First-principles data

tetragonal Ni<sub>2</sub>ZnO<sub>4</sub> in I4<sub>1</sub>/a was studied in PBEsol, where its average volume per atom equals 9.7 Å³ per atom. Within PBE, ZnAuGe2 in Pmn21 is found to have an average volume per atom of 19.0 Å³ per atom. monoclinic TiW<sub>2</sub>NiGe<sub>8</sub> in Pm was studied in PBE, where its average volume per atom equals 16.3 Å³ per atom. Within PBEsol, orthorhombic zirconium titanate in Pmn2<sub>1</sub> is found to have an average volume per atom of 18.8 Å³ per atom. Within PBE+D3(BJ), rhombohedral PbSnBr<sub>6</sub> in R3 is found to have an average volume per atom of 34.0 Å³ per atom. Within r2SCAN+D3(BJ), tetragonal HfZr<sub>2</sub>WO<sub>8</sub> in P-4m2 is found to have an average volume per atom of 10.7 Å³ per atom. trigonal Zr<sub>2</sub>TaC<sub>3</sub> in P-3m1 was studied in PBEsol, where its average volume per atom equals 12.1 Å³ per atom. cubic Li<sub>8</sub>Ag<sub>4</sub>BiSb<sub>3</sub> in P-43m was studied in MACE-MPA-0 (machine-learned potential), where its average volume per atom equals 18.5 Å³ per atom. Within rev-vdW-DF2, trigonal H<sub>2</sub>NiO<sub>2</sub> in P-3m1 is found to have an average volume per atom of 7.6 Å³ per atom. Experimentally, H2NiO2 (P-3m1) has a volume of 7.80 Å³/atom (293 K, diffraction). BaSr3Zr2O8 in Amm2 was studied in PBEsol, where its average volume per atom equals 15.6 Å³ per atom. Ni2SbTe2 in P63/mmc was studied in PBE, where its average volume per atom equals 21.5 Å³ per atom. As measured, Ni2SbTe2 (P63/mmc) has a volume of 20.75 Å³/atom (diffraction). β-Ge3N4 in P63/m was studied in PBE+D3(BJ), where its average volume per atom equals 12.6 Å³ per atom.